Calculated properties

When Ni3SbSn2 (P6/mmm) is calculated with HISS, the calculated energy band gap is 0.0 eV.
We ran PBEsol on AlGaInN3 (P3m1) (under biaxial strain of -2% in the (11-20) plane) and found that its calculated energy band gap is 0.8 eV.
We ran HSE12s+SOC on W2AlC2 (Immm) and found that its calculated energy band gap is 0.0 eV.
When GaIn2Hf (I-4m2) is calculated with HSE06, the calculated energy band gap is 0.0 eV.
When CrB-type NbB (Cmcm) is calculated with HSEsol, the calculated energy band gap is 0.0 eV. When NbB (Cmcm) is measured, the band gap is 0 eV (a metal, no gap).
We ran HSE06 on SrO (Pm-3m) and found that its calculated energy band gap is 4.2 eV. Experiment gives SrO (Fm-3m) a band gap of 5.7 eV.
We ran r2SCAN on RhFe2Mo (I4/mmm) (remark: doubtful) and found that its calculated energy band gap is 0.0 eV.
We ran vdW-DF2 on PtY2P (Amm2) (at the lattice parameters of Ca2PtP) (remark: doubtful: it relaxed to a cell whose proportions differ from the given one's by over 8%) and found that its calculated energy band gap is 0.0 eV.
When Ir2Cr (Fmmm) is calculated with HSE06, the calculated energy band gap is 0.0 eV.
We ran HSE06 on B4NP2As (Cm) and found that its calculated energy band gap is 1.1 eV.
When Pd2ZrLuSb2 (P-3m1) is calculated with HSE06, the calculated energy band gap is 0.0 eV.
We ran HSE06 on Sn3SSeTe (Cm) and found that its calculated energy band gap is 0.3 eV.